Task: estimate the r²SCAN+rVV10 result for orthorhombic Pd<sub>3</sub>Te<sub>2</sub> (space group Cmcm).
Answer: density 9.77 g/cm³, energy above competing phases 45 meV/atom, cohesive energy 4.01 eV/atom and states at Fermi level 0.53 per eV per atom
As measured, it has a density of 9.87 g/cm³ (Rh3Te2 type, X-ray density, X-ray diffraction).

Q: What does the study of doping limits (r²SCAN+rVV10, against HSE06's band edges) give for monoclinic In<sub>2</sub>Te<sub>5</sub> (space group C2/m)?
A: The n-type doping limit below the conduction-band bottom is 0.03 eV and the p-type doping limit above the valence-band top is 0.00 eV.

Q: What does r2SCAN meta-GGA give for the (10-10) surface of hexagonal Eu<sub>3</sub>Ge<sub>5</sub> (space group P-62m)?
A: The surface energy is 0.75 J/m2.

Task: estimate the r2SCAN meta-GGA result for tetragonal MgZr<sub>3</sub>Pd<sub>12</sub> (space group P4/mmm).
Answer: elongation of the equilibrium shape 1, flatness of the equilibrium shape 1.22, mean surface energy of the equilibrium shape 1.769 J/m², formation energy of a 5 nm particle -0.552 eV per atom and sphericity of the equilibrium shape 0.93

Q: What does r2SCAN meta-GGA give for the (310) surface of tetragonal MgIr<sub>4</sub>B<sub>4</sub> (space group P4<sub>2</sub>/n)?
A: The surface energy is 1.56 J/m2.

Task: estimate the r²SCAN+rVV10 result for the (010) surface of SrAg2SiS4 (space group I222).
Answer: ionization energy 5.26 eV

Task: estimate the r²SCAN+rVV10 result for orthorhombic Ca<sub>5</sub>Zr<sub>3</sub>F<sub>22</sub> (space group P2<sub>1</sub>2<sub>1</sub>2).
Answer: energy of formation -4.22 eV/atom

Q: What does r2SCAN meta-GGA give for rhombohedral CaMo<sub>16</sub>O<sub>44</sub> (space group R-3)?
A: The volume is 15.2 Å³/atom.

Q: What does r2SCAN meta-GGA give for CsY2CuS4 (space group Cmcm)?
A: The energy of formation is -1.90 eV/atom.

Q: What does DD-r²SCANH with spin-orbit coupling give for Sb4SiSe8 (space group F-43m)?
A: The excess of the least direct gap over the band gap by DD-r2SCANH is 0.56 eV.

Q: What does r²SCAN+D4 give for Bi2SeS2 (space group R-3m)?
A: The exfoliation energy is 15.0 meV/Å² and the exfoliation energy without the dispersion term is 3.65 meV/Å².

Q: What does r2SCAN meta-GGA give for the point defect He<sub>i</sub> in monoclinic Sc<sub>5</sub>HfC<sub>4</sub> (space group C2/m) (remark: in a cell of 20 atoms)?
A: The binding energy of one added He atom is -1.32 eV and the volume that one added He atom takes up is 1.9 Å³.

Task: estimate the r2SCAN meta-GGA result for orthorhombic SrPd<sub>5</sub>Sb<sub>3</sub> (space group Cmcm).
Answer: shear modulus 23 GPa and Young's modulus 65 GPa

Q: What does HSE06 hybrid DFT give for hexagonal Ca<sub>9</sub>Si<sub>5</sub> (space group P6<sub>3</sub>/m)?
A: The theoretical band gap is 0.61 eV.

Q: What does r2SCAN meta-GGA give for rhombohedral U<sub>3</sub>Zr<sub>5</sub>N<sub>8</sub> (space group R-3m) (remark: the magnetic order is undecided)?
A: The net moment is 0.32 μB/atom.

Q: What does r2SCAN meta-GGA give for triclinic TiSn<sub>4</sub>O<sub>10</sub> (space group P-1)?
A: The density is 6.42 g/cm³, the energy above competing phases is 21 meV/atom and the cohesive energy is 5.18 eV/atom.

Q: What does r²SCAN+U give for rhombohedral Ni<sub>16</sub>MnSn<sub>15</sub>O<sub>48</sub> (space group R3) (remark: the magnetic order is undecided)?
A: The net moment is 0.04 μB/atom.

Task: estimate the r2SCAN meta-GGA result for the (100) surface of perovskite BiInO<sub>3</sub> (space group Pna2<sub>1</sub>) (atoms: as cut, against: GaAs).
Answer: semilocal ionisation energy 6.98 eV, semilocal electron affinity 3.52 eV, barrier for electrons from GaAs without a hybrid 0.64 eV, barrier for holes from GaAs without a hybrid 1.86 eV and limiting barrier from GaAs without a hybrid 0.64 eV

Q: What does r2SCAN meta-GGA give for the (0001) surface of rhombohedral MnCo<sub>5</sub>Al<sub>4</sub> (space group R-3m)?
A: The surface energy is 2.50 J/m2.

Task: estimate the r2SCAN meta-GGA result for the (01-1) surface of triclinic Mn<sub>6</sub>Ga<sub>29</sub> (space group P-1).
Answer: adsorption energy of whole NH3 in r2SCAN -0.90 eV

Q: What does r²SCAN+U give for Na2CoGaO4 (space group R-3m)?
A: The shear modulus is 97 GPa and the Young's modulus is 239 GPa.

Q: What does r²SCAN+rVV10 give for the (001) surface of monoclinic SrGeSe<sub>2</sub> (space group P2<sub>1</sub>/c)?
A: The surface energy is 0.52 J/m2.

Task: estimate the r2SCAN meta-GGA result for the (011) surface of orthorhombic HfZnAl (space group Imma).
Answer: surface energy 1.77 J/m2

Q: What does r2SCAN meta-GGA give for scheelite-type ScVO4 (space group I41/a)?
A: The electronic permittivity is 5.53, the lowest optical vibration at Γ is 185 cm⁻¹ and the highest vibration at Γ, with the longitudinal shift is 914 cm⁻¹.

Task: estimate the HSE06 hybrid DFT result for orthorhombic GeSeS (space group I2<sub>1</sub>2<sub>1</sub>2<sub>1</sub>).
Answer: theoretical band gap 2.72 eV

Task: estimate the r2SCAN meta-GGA result for C14 NbMn<sub>2</sub>.
Answer: density 7.65 g/cm³, energy above competing phases -38 meV/atom, cohesive energy 4.35 eV/atom and states at Fermi level 0.78 per eV per atom

Q: What does r2SCAN meta-GGA give for the (100) surface of monoclinic ScTi<sub>4</sub>N (space group C2/c)?
A: The adsorption energy of H by r2SCAN is -1.36 eV.

Q: What does r²SCAN+rVV10 give for the (0001) surface of hexagonal BN (space group P6<sub>3</sub>/mmc)?
A: The surface energy is 0.16 J/m2.

Q: What does r2SCAN meta-GGA give for tetragonal ZnAs<sub>2</sub> (space group P4<sub>3</sub>2<sub>1</sub>2)?
A: The net moment is 0.00 μB/atom.

Task: estimate the r2SCAN meta-GGA result for monoclinic Sc<sub>5</sub>TaC<sub>4</sub> (space group C2/m) (along: 2 0 1).
Answer: ideal tensile strength 14.8 GPa and tensile strain at the peak stress 10 %

Task: estimate the r2SCAN meta-GGA result for Y5Sn3 (space group P63/mcm).
Answer: volume 28.6 Å³/atom
In the lab, it shows a volume of 28.03 Å³/atom (diffraction).

Task: estimate the r2SCAN meta-GGA result for Ba2CuIrO6 (space group I4/m).
Answer: volume 13.3 Å³/atom